HgMg3S4 (P-43m, No. 215), -1.5% strain applied along the [001] axis by MS0 => calculated min. direct gap 2.438 eV
PbCaF6 (R-3, No. 148) by hybrid DFT (HSE06) => calculated min. direct gap 5.971 eV
wolframite-type MgMoO4 (P2/c), -2.4% biaxial strain in the (001) plane by HISS => calculated min. direct gap 4.690 eV [experiment: MgMoO4 (C2/m): optical gap 4.97 eV (the energy at which the edge's Urbach tails converge, from 100 to 500 K, by optical absorption, on a single crystal)]
NaICl2 (C2/c, No. 15), (001)-plane biaxial strain: +1% by PBE0 => calculated min. direct gap 3.495 eV, strain energy Es 0.230 meV atom⁻¹, direction-averaged in-plane stress σip (positive for tension) 0.116 GPa
ZnAu2SiS2Se2 (C2, No. 5) by PBEsol+U => calculated min. direct gap 0.869 eV
Ga2ZnTe4 (P-42m, No. 111), lattice fixed to that of ZnAl2Te4 by hybrid DFT (HSE06) => calculated min. direct gap 1.415 eV [experiment: unstrained Ga2ZnTe4 (defect chalcopyrite, I-4): band gap 1.35 eV (298 K, structure assignment uncertain)]
B3 BeTe, strained +4.5% in shear between [110] and [001] by hybrid DFT (HSE06) => calculated min. direct gap 3.948 eV [experiment: unstrained BeTe (zinc blende, F-43m): smallest direct gap 4.1 eV (300 K, optical reflection)]
Zr2HfSSe5 (P3m1, No. 156) by DFT (r2SCAN) => calculated min. direct gap 1.391 eV